Formula  Symmetry  Theory  Result  experimental value
La2Cu2O2TeS  P4mm  r²SCAN  convex hull distance ΔE<sub>hull</sub> 25 meV atom⁻¹; cohesive energy 5.48 eV/atom; crystallographic density D<sub>x</sub> 6.62 g/cc; heat of formation with spin-orbit effects included -2.163 eV/atom  -
Sr<sub>2</sub>Ag<sub>3</sub>Au<sub>2</sub>  C2/m  r²SCAN  imaginary dielectric function ε<sub>2</sub> (interband only) at 3 eV 4.6; imaginary dielectric function ε<sub>2</sub> (interband only) at 5 eV 4.2  -
Na<sub>3</sub>LiTi<sub>2</sub>Se<sub>6</sub>  C2/m  r²SCAN  calculated direct band gap 1.00 eV  -
V13Al3  Amm2  r²SCAN  V 3d electron count per atom (filled states) 3.9; band center ε_3d − E<sub>F</sub> of occupied V states -1.72 eV; Al 3p electron count per atom (filled states) 2.7; band center ε_3p − E<sub>F</sub> of occupied Al states -2.85 eV  -
Sr<sub>3</sub>O(CO<sub>4</sub>)  I4/mcm  HSE  calculated E<sub>g</sub> 6.6 eV  -
Mn8Co  I4/mmm  r²SCAN  crystallographic density D<sub>x</sub> 6.54 g/cc  -
SrTeSe<sub>2</sub>  Pm  r2SCAN + spin-orbit coupling  SOC-induced valence-band spin splitting 130 meV; conduction band spin-splitting energy 120 meV  -
KAs  P2<sub>1</sub>2<sub>1</sub>2<sub>1</sub>  r2SCAN+rVV10  mean net atomic charge of K from Bader analysis 0.76 e; mean net atomic charge of As from Bader analysis -0.76 e  -
MnAl<sub>2</sub>SeS<sub>3</sub>  P1  r²SCAN  Mn 3d electron count per atom (filled states) 5.3; occupied Mn 3d band center relative to the valence band maximum -2.31 eV; Al 3p electron count per atom (filled states) 1.6; Se 4p electron count per atom (filled states) 4.7; occupied Se 4p band center relative to the valence band maximum -2.04 eV; S 3p electron count per atom (filled states) 4.8  -
CuSeO<sub>3</sub>  P2<sub>1</sub>/m  r2SCAN+U+rVV10  d<sub>NN</sub>(Se–O) 1.70 Å; d<sub>NN</sub>(Cu–O) 1.93 Å  -
BaIn2P2  P21/c  r2SCAN+rVV10 shifted to the HSE06 gap  n<sub>∞</sub> 3.26; ε<sub>inf</sub> 10.6; n at 589 nm 4.22; static electronic birefringence 0.145; birefringence Δn at 589 nm 0.473; direct-transition absorption onset at α = 1 × 10⁴ cm⁻¹ 1.95 eV  -
LaIrPtSi<sub>2</sub>  P4/nmm  r²SCAN  d<sub>NN</sub>(Ir–Si) 2.45 Å; d<sub>NN</sub>(Pt–Si) 2.45 Å; d<sub>NN</sub>(La–Pt) 3.22 Å  -
Sc8Ni3  C2/m  r²SCAN  ρλ along the worst axis 54.1 ×10⁻¹⁶ Ω m²; current spin polarization 15 %  -
Ag<sub>2</sub>S  P4/nmm  r2SCAN+rVV10 shifted to the HSE06 gap  real part of the refractive index at 589 nm with the electric field perpendicular to c 3.74; RI at 589 nm (along c) 2.92  Ag2S (P21/c): refractive index = 3.55 (at 589 nm)
CaFe2O4-type CaGa<sub>2</sub>O<sub>4</sub>  -  r²SCAN  conduction-band effective mass 0.33 m_e  -
C<sub>13</sub>H<sub>16</sub>AgClN<sub>2</sub>  P-1  r2SCAN+rVV10  conduction-band density-of-states effective mass 12 m_e; CB effective density of states at 300 K 1e+21 per cm³; energy distance from the lowest conduction band to the next 0.00 eV; m<sub>h</sub> 16 m_e; hole DOS mass m<sub>dh</sub> 7.8 m_e; N<sub>v</sub> at 300 K 5.5e+20 per cm³  -
Na<sub>3</sub>AgPu<sub>2</sub>S<sub>6</sub>  C2/m  r²SCAN  conduction-band effective mass 11.00 m_e  -
V6GaAs  Pm-3  r²SCAN  imaginary dielectric function ε<sub>2</sub> (interband only) at 3 eV 22; imaginary dielectric function ε<sub>2</sub> (interband only) at 5 eV 9.8  -
C<sub>9</sub>H<sub>13</sub>NO<sub>3</sub>  P2<sub>1</sub>  r2SCAN+rVV10 shifted to the HSE06 gap  n<sub>∞</sub> 1.70; ε<sub>inf</sub> 2.90; n at 589 nm 1.74; static electronic birefringence 0.211; birefringence Δn at 589 nm 0.244; constringence 25  -
AcRhSbO  P4/nmm  r²SCAN  average atomic basin volume of actinium from Bader analysis 23.3 Å^3; average atomic basin volume of rhodium from Bader analysis 20.9 Å^3; average atomic basin volume of antimony from Bader analysis 27.5 Å^3; average atomic basin volume of oxygen from Bader analysis 14.7 Å^3  -
InPS<sub>4</sub>  P-1  r2SCAN + spin-orbit coupling  r2SCAN band gap with spin-orbit coupling 2.20 eV  InPS4 (I-4): band gap = 3.44 eV
C6H8CaO7  C2/m  r2SCAN+rVV10  electric field gradient (EFG) V<sub>zz</sub> at calcium nuclei 1.36 ×10²¹ V/m²; EFG asymmetry (Ca) 0.49; size of the Ca NMR quadrupolar coupling C<sub>Q</sub> 1.34 MHz; highest Ca NQR frequency 0.280 MHz  -
LaPdAl<sub>4</sub>Ge<sub>2</sub>  R-3m  r²SCAN  dip position in the reflection spectrum 390 nm; reflectance at the dip 42 %  -
Ca<sub>3</sub>Mn<sub>2</sub>Si<sub>4</sub>O<sub>14</sub>  C2/c  r2SCAN+U  C<sub>46</sub> 6.8 GPa  -